DFT results

## NaPb4Ta3O12 [Im-3m]
DFT (LDA) results
mean electron effective mass: 0.26 electron masses

## TiMoCr$_2$N$_4$ (titanium molybdenum chromium nitride) [Pmm2, #25], at 4.5 GPa
DFT-r2SCAN results
net magnetic moment: 0.72 μB per atom

## M'-YTaO4 [P2/c], +2.4% shear strain between [010] and [001]
DD-r²SCANH results
theoretical band gap: 6.67 eV
experimental value: YTaO4 (P2/c): optical gap = 5.1 eV (at an unstated temperature, from absorption and luminescence, on a powder)

## Ni3Ti-type Pt$_3$Ti, +2% biaxial strain in the (0001) plane
DFT-r2SCAN results
strain normal to the (0001) plane: -1.523 %

## Nb-Mo-Al compound Nb$_2$MoAl [P4/mmm, #123]
DFT-r2SCAN results
density of states within about 0.4 eV of the Fermi level: 0.664 states/eV per atom
energy relative to the Fm-3m order: -68.19 meV/atom

## Mo-Ru-Ni-Al compound Mo$_4$Ru$_2$NiAl$_9$ [P4mm, #99], on the lattice of Ti4Ru2NiAl9
optB86b-vdW results
density of states within about 0.4 eV of the Fermi level: 0.906 states/eV per atom

## CoPd [Pmma], -3% biaxial strain in the (001) plane
DFT-PBEsol results
volume: 12.3 Å³ per atom

## C$_4$H$_{12}$Br$_4$FeAs [F$\bar{4}$3m, #216], +1.5% shear strain between [001] and [110]
DFT (LDA) results
net magnetic moment: 0.23 μB per atom

## C$_4$H$_{10}$N$_2$O$_4$ [P2$_1$2$_1$2$_1$, #19]
HSE06+D3 results
volume: 7.8 Å³ per atom
experimental value: volume = 8.11 Å³/atom (diffraction)

## Cu2Ga4S6IBr [P1], at 4.5 GPa
DFT (LDA) results
theoretical band gap: 1.18 eV

## La4Ti3O12 [R-3]
DFT-HSE06 results
theoretical band gap: 4.63 eV
experimental value: band gap = 3.95 eV (powder, diffuse reflectance onset)

## BiSbS3 [C2/m], on the lattice of BiSbSe3
mBEEF results
theoretical smallest direct gap: 1.166 eV

## Pd5PbSb [P4/mmm]
DFT (LDA) results
density of states within about 0.2 eV of the Fermi level: 0.424 states/eV per atom

## SrSnSb2O8 [C2/m]
MACE-MPA-0 (machine-learned potential) results
formation energy: -1.76 eV per atom

## ScHSSe [Cmc2$_1$, #36]
AK13 results
hole mass (harmonic mean over directions): 0.702 m_e

## C$_{16}$H$_{10}$ZnN$_4$S$_4$ [C2, #5]
rVV10 results
volume: 11.9 Å³ per atom

## MoTa$_2$Si$_2$C$_5$ [P3m1, #156], P3m1 order with 21% unlike pairs
rMS-RPBEl results
remark: doubtful: it includes the strain energy of another functional's geometry
energy relative to the P3m1 order with 43% unlike pairs: -25.60 meV/atom

## Sn$_2$VS$_4$Se$_2$ [Cm, #8], spins alternating (010) planes
rVV10 results
density: 4.489 g/cm³
mean distance to the nearest neighbour: 2.518 Å

## C$_6$H$_{11}$NO$_2$ [P$\bar{1}$, #2], +1% uniaxial strain along [010]
r²SCAN+D3(BJ) results
volume: 7.6 Å³ per atom
experimental value: unstrained C6H11NO2 (P-1): volume = 8.07 Å³/atom (293 K, diffraction)

## Fe-Ni compound Fe$_7$Ni [Pmmm, #47], -2.25% biaxial strain in the (001) plane
DFT-r2SCAN results
density of states within about 0.2 eV of the Fermi level: 0.515 states/eV per atom
spin polarisation near the Fermi level: -49.68 %
largest spin moment on one atom: 3.005 μB
energy relative to the unstrained cell: 13.06 meV/atom
mean in-plane stress, positive in tension: -8.634 GPa

## Cu$_4$P$_3$S$_4$ [P$\bar{1}$, #2], on the lattice of Cu4P3Se4
DFT-r2SCAN results
hole mass (harmonic mean over directions): 1.350 m_e

## Cd-Ga compound CdGa$_3$ [Cmmm, #65]
PBEsol+D3 results
density of states within about 0.2 eV of the Fermi level: 0.364 states/eV per atom

## ordered Sr$_{0.25}$Ca$_{0.75}$Cu [P3m1, #156], -2% uniaxial strain along [1-100]
DFT-r2SCAN results
volume: 27.4 Å³ per atom

## Li$_6$TaBiO$_8$ (lithium tantalum bismuth oxide) [Fmm2, #42], -3% uniaxial strain along [010]
r²SCAN+SOC results
volume: 9.6 Å³ per atom

## SrPbH2O2ClBr [P3m1]
DFT-r2SCAN results
theoretical smallest direct gap: 4.157 eV

## YCr$_2$AlO$_6$ (yttrium chromium aluminum oxide) [R3, #146]
DFT-r2SCAN results
formation energy: -2.93 eV per atom

## monoclinic Mg2MnWO6 [P21/c, #14], ferromagnetic (001) planes stacked antiferromagnetically
N12-SX results
remark: doubtful: it includes the strain energy of another functional's geometry
energy relative to the ferromagnetic start: -6.54 meV per Mn atom

## HgBeP (mercury beryllium phosphide) [P6$_3$/mmc, #194]
revTPSS results
volume: 17.3 Å³ per atom

## calcium selenide (CaSe) [P6$_3$/mmc, #194]
DFT-HSE06 results
theoretical band gap: 2.51 eV
experimental value: CaSe (Fm-3m): band gap = 3.85 eV

## Na$_2$CsSbSe$_4$ [I$\bar{4}$2m, #121]
DD-r²SCANH results
theoretical smallest direct gap: 3.451 eV

## RuF2Cl2 [Cmmm], on the lattice of RuF2Br2
HISS results
theoretical band gap: 3.45 eV

## GeC2N4 [Pn-3m]
DFT-r2SCAN results
volume: 23.0 Å³ per atom